Simulation summary

1. Cu5FBr4 [I4/mmm], at 6 GPa: DFT (r2SCAN) (remark: doubtful) unit-cell edge length c 4.997 Å, distance from bromine to the closest atom in its first coordination shell 2.430 Å
2. wurtzite GaSb [P63mc]: DFT (PBE) volume 30.5 Å³ per atom
3. trigonal ordered MoS$_{0.5}$Se$_{1.5}$ [P$\bar{3}$m1, No. 164], (0001)-plane biaxial strain: +0.8%: PBE+D3(BJ) lattice constant a 3.270 Å, unit-cell edge length c 25.07 Å, density 6.593 g cm⁻³, mean nearest-neighbour (NN) spacing 2.492 Å, distance from molybdenum to the closest atom in its first coordination shell 2.419 Å, maximum first-shell bond length around molybdenum 2.534 Å
4. Ge5Si9 [Cm]: DFT (PBE) lattice constant a 13.06 Å, unit-cell parameter b 3.945 Å, unit-cell edge length c 11.81 Å, density 3.379 g cm⁻³, mean nearest-neighbour (NN) spacing 2.394 Å, β (conventional cell) 95.73 degrees
5. tetragonal TlKMnF$_{4}$ [I4mm, No. 107]: DFT (PBEsol) electron band mass 0.65 m₀
6. orthorhombic TiCoNi$_{2}$Al$_{2}$ [Amm2, No. 38]: EAM (force field) (remark: doubtful: it relaxed to a cell whose proportions differ from the given one's by over 8%) volume 13.6 Å³ per atom
7. CrSBr [Pmmn], spins ferromagnetic: LDA+U largest single-site spin moment (m$_{max}$) 2.898 μB [expt.: CrSBr (Pmmn): ordered moment 3.09 μB (for Cr, at 1.8 K, by neutron diffraction, on a powder)]
8. γ-copper(I) bromide [F$\bar{4}$3m, No. 216]: DFT (LDA) calculated energy gap 0.94 eV [expt.: band gap 2.96 eV (sphalerite, 298 K)]
9. tetragonal Al$_{3}$FeCo$_{2}$Ni$_{2}$ [I4mm, No. 107], +1.6% strain applied along the [100] axis: DFT (PBEsol) calculated energy gap 0.00 eV
10. BaSrZr2O6 [Imm2], -3% biaxial strain in the (010) plane: HSE06@PBE calculated energy gap 5.51 eV
11. orthorhombic In$_{3}$NSb$_{2}$ [Immm, No. 71], under an applied pressure of 1.5 GPa: PBE+D3(BJ) lattice constant a 3.249 Å, unit-cell parameter b 5.381 Å, unit-cell edge length c 15.05 Å, density 7.598 g cm⁻³, mean nearest-neighbour (NN) spacing 2.568 Å, distance from indium to the closest atom in its first coordination shell 2.284 Å
12. trigonal HfGeSi$_{2}$O$_{8}$ [P3m1, No. 156]: AM05 calculated energy gap 4.56 eV
13. orthorhombic IrNiGeSi [Pmc2$_{1}$, No. 26]: DFT (PBEsol) volume 13.6 Å³ per atom
14. rhombohedral KBe$_{2}$BO$_{3}$F$_{2}$ [R32, No. 155], +1.6% strain applied along the [11$\bar{2}$0] axis: mBJ calculated minimum direct band gap 10.08 eV [expt.: unstrained KBe2BO3F2 (R32): optical gap 9.7 eV (7 K, lowest)]
15. K2SnAs2 [Ibam]: SCAN (remark: doubtful: it includes the strain energy of another functional's geometry) formation energy -0.50 eV/atom
16. rhombohedral ordered Al$_{1.5}$Ga$_{0.5}$O$_{3}$ [R3, No. 146]: WC calculated energy gap 4.54 eV [expt.: Al1.5Ga0.5O3 (alloy, R-3c): band gap 7.88 eV (film, XPS energy-loss onset)]
17. tetragonal zinc oxide [P4$_{2}$/mnm, No. 136], -1.5% strain applied along the [100] axis: PET-OMat-S (machine-learned potential) elastic strain energy 0.659 meV atom⁻¹, uniaxial stress (tension positive) -1.039 GPa
18. rutile-type tellurium dioxide: DFT (PBEsol) volume 14.4 Å³ per atom [expt.: volume 14.50 Å³/atom (diffraction)]
19. trigonal WTiCN [P$\bar{3}$m1, No. 164], (0001)-plane biaxial strain: -0.75%: SevenNet-l3i5 (machine-learned potential) volume 10.1 Å³ per atom
20. CuSe2O5 [C2/c], -1.5% biaxial strain in the (010) plane: LDA+U (remark: not the ground state) net magnetic moment μ 0.00 μB/atom
21. monoclinic YSc$_{3}$AlN$_{5}$ [Cm, No. 8], (010)-plane biaxial strain: -1%: DFT (PBEsol) lattice constant a 9.853 Å, unit-cell parameter b 4.557 Å, unit-cell edge length c 6.962 Å, density 4.764 g cm⁻³, mean nearest-neighbour (NN) spacing 2.136 Å, distance from nitrogen to the closest atom in its first coordination shell 2.030 Å
22. trigonal Ga$_{5}$AlP$_{6}$ [P3m1, No. 156], +1% biaxial strain parallel to (0001), zero out-of-plane strain: DFT (PBE) (remark: without LO-TO splitting) highest phonon wavenumber at q = 0 (without LO–TO splitting) 433 cm^-1
23. CoIr [P63/mmc]: LAK (remark: not the ground state) DOS within ~0.2 eV of E$_{F}$ 0.718 states/eV per atom, average band velocity magnitude at E$_{F}$ 4.421 10⁵ m/s, spin polarization near E$_{F}$ -56.76 %, largest single-site spin moment (m$_{max}$) 2.204 μB
24. Cd4ZnHgTe6 [Pm], +1.5% uniaxial strain along [010]: DFT (PBEsol) volume 33.4 Å³ per atom